Simulation summary

Task: estimate the vdW-DF3-opt2 result for lanthanum cobalt silicide (LaCoSi$_2$) (space group Cmcm, No. 63) (on the lattice of LaRhSi2).
Answer: calculated band gap 0.00 eV

Experiment gives unstrained Ag3AsO4 (P-43n) a band gap of 1.55 eV (powder, diffuse reflectance).
Task: estimate the WC result for Ag$_3$AsO$_4$ (space group P$\bar{4}$3n, No. 218) (-3% biaxial strain in the (001) plane).
Answer: calculated band gap 0.00 eV

Q: What does B1WC give for Hg$_3$MgS$_2$Se$_2$ (space group Cmm2, No. 35)?
A: The calculated band gap is 0.92 eV.

Task: estimate the GGA-PBEsol result for barium aluminum titanium oxide (BaAl$_2$TiO$_6$) (space group R3, No. 146) (R3 order with 33% unlike pairs).
Answer: calculated band gap 0.50 eV

Q: What does HSE06 hybrid DFT give for Au$_8$Ge$_3$S$_{12}$Si (space group P1, No. 1)?
A: The calculated band gap is 2.24 eV.

Task: estimate the HSE06 hybrid DFT result for magnesium cadmium mercury telluride (MgCd$_2$Hg$_2$Te$_5$) (space group Cm, No. 8).
Answer: calculated band gap 1.13 eV

Q: What does HSE06+D3 give for ruthenium oxide (RuO$_4$) (space group C2/c, No. 15) (at 3 GPa)?
A: The calculated band gap is 3.64 eV.

Task: estimate the GLLB-SC result for Pb$_2$S$_2$SeZn (space group Cmc2$_1$, No. 36) (-1.5% biaxial strain in the (001) plane, other dimensions held).
Answer: calculated band gap 1.91 eV

Task: estimate the DD-RSH-CAM result for CO$_2$ (space group Pbcn, No. 60).
Answer: calculated band gap 12.50 eV

Task: estimate the PBEsol+D3(BJ) result for BrCN (space group Pmmn, No. 59) (-0.8% biaxial strain in the (010) plane).
Answer: calculated band gap 5.52 eV

Task: estimate the HSEsol result for zirconium tantalum tin selenide (ZrTaSnSe$_6$) (space group Cm, No. 8) (on the lattice of ZrTaSnS6).
Answer: calculated band gap 0.00 eV

Q: What does r2SCANh give for C$_{10}$H$_8$Br$_2$Cl$_2$N$_2$Pt (space group P$\bar{1}$, No. 2)?
A: The calculated band gap is 3.06 eV.